{"formula": "cubic NiW", "sg": "Pm-3m", "xc": "r2SCAN meta-GGA", "heat of formation [eV atom⁻¹]": 0.40}
{"formula": "trigonal SnTe2 (tin ditelluride)", "sg": "P-3m1", "xc": "rev-vdW-DF2", "heat of formation [eV atom⁻¹]": -0.14}
{"formula": "orthorhombic ordered Hf0.5Ti0.5VGe", "sg": "Cmmm", "xc": "r2SCAN meta-GGA", "density [g/cm³]": 8.323, "average nearest-neighbor distance [Å]": 2.606, "lattice parameter along the a axis [Å]": 5.165, "b [Å]": 14.16, "cell parameter along the c axis [Å]": 5.165}
{"formula": "α-gallium oxide", "experimental value": "a = 4.979, c = 13.429 Å (α (corundum type), 297 K, X-ray diffraction), density = 6.4762 g/cm³ (α (corundum), 297 K, X-ray density)", "xc": "HSE06 hybrid DFT", "lattice parameter along the a axis [Å]": 4.989, "cell parameter along the c axis [Å]": 13.46, "density [g/cm³]": 6.436, "average nearest-neighbor distance [Å]": 1.926, "shortest center-to-vertex distance in the O coordination polyhedron [Å]": 1.926, "largest O–ligand distance in the first coordination shell [Å]": 2.078}
{"formula": "rhombohedral CaAgCl6", "sg": "R-3m", "xc": "DFT-LDA", "lowest Γ-point phonon frequency excluding acoustic modes (imaginary reported as negative) [cm-1]": -46.28}
{"formula": "rhombohedral RuCoSi4", "sg": "R-3m", "case": "at 20 GPa", "xc": "DFT (PBEsol)", "density of states within about 0.4 eV of the Fermi energy [states/eV per atom]": 0.351}
{"formula": "LiAuH2", "sg": "R-3m", "xc": "SevenNet-0 (machine-learned potential)", "remark": "without LO-TO splitting", "highest Γ-point phonon frequency [cm-1]": 1959}
{"formula": "tetragonal Mn3Fe3PtCo", "sg": "P4mm", "xc": "PBEsol+DMFT", "largest long-lived d-shell local moment in the paramagnetic state [μB]": 3.506, "largest equal-time local magnetic moment of any d shell [μB]": 3.682}
{"formula": "trigonal Co7Ni2", "sg": "P-31m", "xc": "MACE-MPA-0 (machine-learned potential)", "C44 [GPa]": 94.71, "Hill-averaged Poisson ratio": 0.278, "longitudinal wave speed cL in a polycrystal [km/s]": 6.288, "transverse elastic wave velocity in the polycrystal [km/s]": 3.488, "elastic-constant Debye temperature TD [K]": 521.1}
{"formula": "Rb2Ag2HfSe4", "sg": "C222", "case": "on the lattice of Rb2Ag2HfS4", "xc": "GW (G0W0 from HSE06)", "calculated bandgap [eV]": 3.14}
{"formula": "hexagonal MgMoN2", "sg": "P6_3/mmc", "case": "[11-20] axis strained uniaxially by -0.5%", "xc": "HSE06 hybrid DFT", "calculated bandgap [eV]": 1.27}
{"formula": "tetragonal TiIr2Ga", "sg": "I4/mmm", "case": "[001] axis strained uniaxially by -2%", "xc": "PBEsol+DMFT", "largest long-lived d-shell local moment in the paramagnetic state [μB]": 0.000, "largest equal-time local magnetic moment of any d shell [μB]": 1.500, "quasiparticle mass renormalisation": 1.043}
{"formula": "tetragonal CaNi2GeSi", "sg": "P4/nmm", "xc": "HISS", "remark": "without LO-TO splitting", "highest Γ-point phonon frequency [cm-1]": 344}
{"formula": "AuCu2GeTe4", "sg": "I-42m", "case": "+2% biaxial strain in the (001) plane", "xc": "HSE06 hybrid DFT", "density of states within about 0.2 eV of the Fermi energy [states/eV per atom]": 0.444}
{"formula": "hexagonal MnAl5", "sg": "P-62m", "xc": "SevenNet-0 (machine-learned potential)", "shear modulus (VRH average) [GPa]": 28.86, "Hill-averaged Young's modulus [GPa]": 77.19, "C11 [GPa]": 117.7, "C12 [GPa]": 58.34, "C13 [GPa]": 61.03, "C33 [GPa]": 115.2}
{"formula": "AgAu2InSn2", "sg": "P-4m2", "xc": "HSE06 hybrid DFT", "remark": "doubtful: it includes the strain energy of another functional's geometry", "heat of formation [eV atom⁻¹]": -0.13}
{"formula": "tetragonal CuFeS2 (copper iron sulfide)", "sg": "I-4", "case": "[001] axis strained uniaxially by +1.5%", "xc": "HSE06 hybrid DFT", "net magnetic moment μ [Bohr magnetons per atom]": 0.00}
{"formula": "monoclinic ordered InP0.6As0.4", "sg": "C2", "xc": "DFT (PBEsol)", "shear modulus (VRH average) [GPa]": 29.94, "Hill-averaged Young's modulus [GPa]": 77.41, "Hill-averaged Poisson ratio": 0.293, "theoretical Vickers hardness (Hv, empirical model) [GPa]": 4.521, "longitudinal wave speed cL in a polycrystal [km/s]": 4.464}
{"formula": "C5FeO5", "sg": "C2/c", "case": "+2% biaxial strain in the (001) plane", "experimental value": "unstrained C5FeO5 (C2/c): volume = 16.01 Å³/atom (diffraction)", "xc": "r2SCAN+rVV10", "atomic volume [Å³ per atom]": 15.0}
{"formula": "tetragonal CdZnPbSe4", "sg": "I-4", "xc": "HSE06 hybrid DFT", "electron effective mass [m_0]": 0.14}
{"formula": "hexagonal TaWMo2Se8", "sg": "P-6m2", "xc": "rev-vdW-DF2", "heat of formation [eV atom⁻¹]": -0.67}
{"formula": "Fe2Al3", "sg": "I4/mmm", "xc": "DFT (PBEsol)", "remark": "doubtful", "net magnetic moment μ [Bohr magnetons per atom]": 0.04}
{"formula": "anticotunnite lithium oxide", "case": "[001] axis strained uniaxially by -0.75%", "xc": "mBJ", "hole effective mass mh* harmonically averaged over directions [m_0]": 1.918}
{"formula": "trigonal SrCoPdO6", "sg": "P-31m", "case": "[0001] axis strained uniaxially by -2%", "xc": "DFT (PBEsol)", "maximum site-projected spin moment [μB]": 1.137, "uniaxial normal stress (compression negative) [GPa]": -1.525}